DFT results

Compound, Space group, Functional, Average volume per atom [Å³ per atom], observed
BaPd2Ge, Pmmn, r2SCAN+rVV10, 23.2, -
ZnAlAsS, Pmn2_1, DFT (r2SCAN), 21.2, -
RhTh2Br2, R-3m, HSE06+D3, 28.7, -
RuTaO4, I41md, DFT (r2SCAN), 11.2, -
WMo2O6, P2_1/c, hybrid DFT (HSE06), 10.9, -
TlZnAsO4, P2_1, DFT (r2SCAN), 16.1, -
La3RhSe2, Immm, DFT (r2SCAN), 28.3, -
ZnAl2GeN4, Pmn2_1, DFT (r2SCAN), 10.9, -
YCu4P2, R-3m, DFT (r2SCAN), 14.3, -
NaAgO, I4/mmm, hybrid DFT (HSE06), 17.4, volume = 17.43 Å³/atom (diffraction)
CuBCl4, P-42c, r2SCAN+rVV10, 20.9, -
NdSBr, P2_1/c, r2SCAN+rVV10, 28.0, volume = 27.81 Å³/atom (diffraction)
CoRu3, P-6m2, DFT (r2SCAN), 12.9, -
Sc3SeS2, Immm, DFT (r2SCAN), 18.6, -
SiPN3, P2_1, hybrid DFT (HSE06), 11.2, -
Bi2Ge3O9, P63/m, hybrid DFT (HSE06), 15.4, volume = 14.86 Å³/atom (diffraction)
zinc orthogermanate, Imma, hybrid DFT (HSE06), 10.5, Zn2GeO4 (R-3): volume = 13.41 Å³/atom (diffraction)
Ba4SiP4, P-43n, hybrid DFT (HSE06), 30.8, -
stillwellite-type NdSiBO5, P3_1, hybrid DFT (HSE06), 11.1, -
rock-salt hafnium monoboride, Fm-3m, DFT (r2SCAN), 14.1, -
BaPdSi3, I4mm, DFT (r2SCAN), 19.9, -
Zr2Rh3Pd3, Pmmm, DFT (r2SCAN), 15.6, -
LiSrMgSiN3, C2/m, DFT (r2SCAN), 12.3, -
NaInSe2, I-42d, r2SCAN+rVV10, 29.4, NaInSe2 (R-3m): volume = 23.79 Å³/atom (diffraction)